Q: What does r²SCAN give for Mg2CdZnS4 (space group R3m)?
A: The conduction-band effective mass is 0.30 m₀.

Q: What does GFN1-xTB (tight binding) give for In2Al3GaAs4P2 (space group Cm)?
A: The average volume per atom is 23.1 A^3/atom.

Q: What does r²SCAN+SOC give for BaCu4P2 (space group Cmmm)?
A: The average volume per atom is 17.3 A^3/atom.

Q: What does MACE-MPA-0 (machine-learned potential) give for Ti6InSi (space group P-6m2)?
A: The single-crystal elastic constant C11 is 144.5 GPa, the single-crystal elastic constant C12 is 154.1 GPa, the single-crystal elastic constant C13 is 89.01 GPa, the single-crystal elastic constant C33 is 230.2 GPa and the single-crystal elastic constant C44 is 51.00 GPa.

Task: estimate the PBEsol+SOC result for CrTiCoSi (space group F-43m).
Answer: density of states N(E) averaged over approximately EF ± 0.2 eV 1.076 states/eV per atom, max. atomic spin moment ms 0.772 μ_B and magnitude of the largest atomic orbital magnetic moment 0.026 μ_B

Task: estimate the r²SCAN result for Co4N (space group Pm-3m) (+2.4% biaxial strain in the (001) plane).
Answer: average volume per atom 10.5 A^3/atom

Q: What does GGA-PBEsol give for Ti2CSi (space group Pmc21) (remark: doubtful)?
A: The room-temperature resistivity is 28.9 μΩ-cm.

In the lab, ScB2 (P6/mmm) shows a resistivity of 55 μΩ cm and a resistivity of 55 μΩ cm (293 K, approximate, read from a figure).
Task: estimate the GGA-PBEsol result for AlB2-type scandium diboride.
Answer: phonon resistivity ρph perpendicular to c at T = 300 K 7.255 μΩ-cm, e-ph resistivity at 300 K (I ∥ c) 8.375 μΩ-cm, λe-ph 0.296 and mean free path of electrons at 300 K 14.20 nm

Q: What does r²SCAN give for Pd5SiAs (space group P4/mmm)?
A: The bulk modulus B0 is 174 GPa.

Q: What does OFR2 give for Sr2AlVO6 (space group Fm-3m)?
A: The formation energy per atom is -2.98 eV/atom.

Q: What does r²SCAN give for CuPS3 (space group P42/mnm) (+3.6% uniaxial strain along [001])?
A: The average volume per atom is 21.0 A^3/atom.

Task: estimate the SG4 result for SrSF6 (space group C2/m) (remark: doubtful: it includes the strain energy of another functional's geometry).
Answer: formation energy per atom -2.29 eV/atom

Q: What does PET-MAD-S 1.6 (machine-learned potential) give for Sr2AuN (space group R-3m)?
A: The min. optical phonon freq. at Γ (imag. as negative) is 48.20 cm⁻¹.

Task: estimate the GGA-PBEsol result for Rb2InBiI6 (space group R-3) (biaxially strained by -3.6% in the (11-20) plane, cell otherwise fixed).
Answer: strain energy per atom 8.409 meV per atom and avg. in-plane stress (+ = tension) -0.969 GPa

Task: estimate the GGA-PBEsol result for BaSrAg2S2Se (space group Cm).
Answer: formation energy per atom -1.22 eV/atom

Task: estimate the GGA-PBEsol result for MgYScNi2 (space group I-4m2) (at the lattice parameters of MgYScPt2).
Answer: density of states N(E) averaged over approximately EF ± 0.2 eV 0.896 states/eV per atom

Task: estimate the r²SCAN result for indium monosulfide (space group Pnnm) ((001) biaxial strain, ε = -1.6%).
Answer: d_max from S to its first coordination shell 2.560 Å and strain component in the direction normal to (001) 0.610 %

Q: What does PET-OMAD-S (machine-learned potential) give for V3Mo2Rh (space group P4/mmm) (remark: without LO-TO splitting)?
A: The maximum zone-center phonon frequency (no LO-TO splitting) is 297 cm⁻¹.

Experimentally, unstrained SnSe (Pnma) has a band gap of 0.88 eV (polycrystal, 95% dense, UV-Vis-NIR reflectance).
Task: estimate the evGW@r²SCAN result for alpha-tin(II) selenide (space group Pnma) (uniaxial [100] strain of +1.6%).
Answer: computed electronic band gap 1.04 eV

Q: What does DFT-LDA give for PbZn3Se2STe (space group Cm)?
A: The computed electronic band gap is 1.02 eV.

Task: estimate the rVV10 result for Sn2S3Te (space group P-3m1) (+1% biaxial strain in the (0001) plane).
Answer: min. optical phonon freq. at Γ (imag. as negative) 54.33 cm⁻¹

Task: estimate the r²SCAN result for LuOsSi3 (space group I4mm) (at the lattice parameters of LaOsSi3).
Answer: min. optical phonon freq. at Γ (imag. as negative) 55.05 cm⁻¹

Task: estimate the HSEsol+SOC result for platinum silicide (space group P4/nmm) (remark: without LO-TO splitting).
Answer: maximum zone-center phonon frequency (no LO-TO splitting) 413 cm⁻¹

Task: estimate the MACE-MPA-0 (machine-learned potential) result for Ca3SbBr3 (space group Pm-3m).
Answer: polycrystalline longitudinal sound velocity 4.219 km/s, speed of sound (shear waves, polycrystal) 2.482 km/s and Debye characteristic temperature from elastic data 255.5 K